Calculated properties

| crystal | symmetry | case | functional | calculated band gap [eV] | observed |
|---|---|---|---|---|---|
| W3Ag | Pm-3m | - | GGA-PBE | 0.00 | - |
| Ga2AlAs3 | Imm2 | -1.6% biaxial strain in the (001) plane | HSEsol | 1.75 | - |
| ReVS2Se2 | P3m1 | at 1.5 GPa | SCAN | 0.00 | - |
| Hf2ZrTiO8 | P-42m | -1.5% biaxial strain in the (001) plane | GGA-PBE | 3.44 | - |
| ordered W0.75Mo0.25Se2 | P-6m2 | - | HSE06@PBE | 1.34 | - |
| ordered K0.4Na0.6Br | I4/mmm | - | r²SCAN | 4.80 | - |
| GeHf3O8 | C2 | - | HSE03 | 5.78 | - |
| Na5Sb5P6H2 | Cm | +4.5% shear strain between [100] and [010] | HSE06@PBE | 0.78 | - |
| Ba2ScTaO6 | Pmm2 | - | GW (G₀W₀@PBE) | 2.85 | Ba2ScTaO6 (Fm-3m): band gap 4.66 eV (powder, diffuse reflectance) |
| BiGaO3 | Pm-3m | - | TASK | 2.43 | - |
| ordered Cd0.75Zn0.25Se | Pm | - | HSE06@PBE | 1.50 | - |
| D023 HfAl3 | I4/mmm | +2% uniaxial strain along [001] | GGA-PBEsol | 0.00 | unstrained HfAl3 (I4/mmm): band gap 0 eV (metallic, no gap) |
| MoSSe | Cm | +0.5% biaxial strain in the (100) plane | PBE+D3(BJ) | 0.66 | MoSSe (Janus 1H monolayer, P3m1): optical gap 1.75 eV (monolayer, 77 K, photoluminescence) |
| InPS4 | I-4 | +0.75% biaxial strain in the (100) plane | HSE06@PBE | 3.41 | unstrained InPS4 (I-4): band gap 3.44 eV |
| ordered Si1.5Ge0.5C | P3m1 | at 2 GPa | GFN1-xTB (tight binding) | 0.00 | - |
| ordered Ge0.5Sn0.5Se2 | - | sheet, on the lattice of ZrSnSe4 | GGA-PBE | 0.22 | - |